First-principles data

r2SCAN+rVV10 gives rhombohedral Si₂As (space group R3̄m, no. 166) a bulk modulus of 43 GPa.
When HgGa2S4 (I-4) is measured, the bulk modulus is 48.1 GPa (defect chalcopyrite, powder, high-pressure experiment). r2SCAN+rVV10 gives defect chalcopyrite HgGa2S4 (space group I-4) a bulk modulus of 46 GPa.
r2SCAN+U gives Cu2FeAlO4 (space group P2/c) a bulk modulus of 171 GPa.
r²SCAN gives delafossite CuNbN₂ a bulk modulus of 211 GPa.
r²SCAN gives hexagonal YNbB₄ (space group P6/mmm, no. 191) a bulk modulus of 222 GPa.
r2SCAN+rVV10 gives CdBeSi2N4 (space group Pmn21) a bulk modulus of 192 GPa.
r2SCAN+rVV10 gives rhombohedral Ge₂Te₃ (space group R3̄, no. 148) a bulk modulus of 18 GPa.
Experiment gives V2O5 (Pmmn) a bulk modulus of 50 GPa. r2SCAN+U+rVV10 predicts that monoclinic vanadium(V) oxide (space group C2/m, no. 12) has a bulk modulus of 77 GPa.
r²SCAN gives orthorhombic SrAl₃ (space group Cmcm, no. 63) a bulk modulus of 51 GPa.
r²SCAN gives hexagonal BaCaHg₄ (space group P6/mmm, no. 191) a bulk modulus of 39 GPa.
r²SCAN gives monoclinic Sc₄SbSeI₄ (space group P2/m, no. 10) a bulk modulus of 20 GPa.
r²SCAN predicts that HgSe2 (space group P3121) has a bulk modulus of 17 GPa.
r²SCAN gives monoclinic CrTiO₂N (space group Cc, no. 9) a bulk modulus of 228 GPa.
r2SCAN+rVV10 predicts that MgAl2As2Se (space group Pmn21) has a bulk modulus of 67 GPa.
r²SCAN predicts that GeSiO4 (space group Cmmm) has a bulk modulus of 283 GPa.
r²SCAN predicts that tetragonal RuGa₂Al (space group P4₂/mnm, no. 136) has a bulk modulus of 123 GPa.
r²SCAN gives ZnIn7Ga2ON9 (space group Cm) a bulk modulus of 147 GPa.
r²SCAN predicts that rhombohedral Ta₂IrC (space group R3̄m, no. 166) has a bulk modulus of 292 GPa.
r²SCAN gives BaSbTe3 (space group P212121) a bulk modulus of 23 GPa.
r2SCAN+rVV10 predicts that monoclinic Au₆Sn₇Si₃P₁₂ (space group C2, no. 5) has a bulk modulus of 82 GPa.
r2SCAN+U+rVV10 gives monoclinic CsNaFe₂Si₂O₈ (space group P2₁, no. 4) a bulk modulus of 34 GPa.
Experimentally, Fe3Al2Si3 (P-1) has a bulk modulus of 152 GPa (polycrystal, 98% dense, ultrasonic sound velocities). r²SCAN predicts that triclinic Fe₃Al₂Si₃ (space group P1̄, no. 2) has a bulk modulus of 187 GPa.
r2SCAN+U predicts that tetragonal NaPb₂Mn₂V₃O₁₂ (space group I4̄2d, no. 122) has a bulk modulus of 94 GPa.
r2SCAN+rVV10 gives tetragonal MgIn₂SiP₄ (space group I4̄2m, no. 121) a bulk modulus of 75 GPa.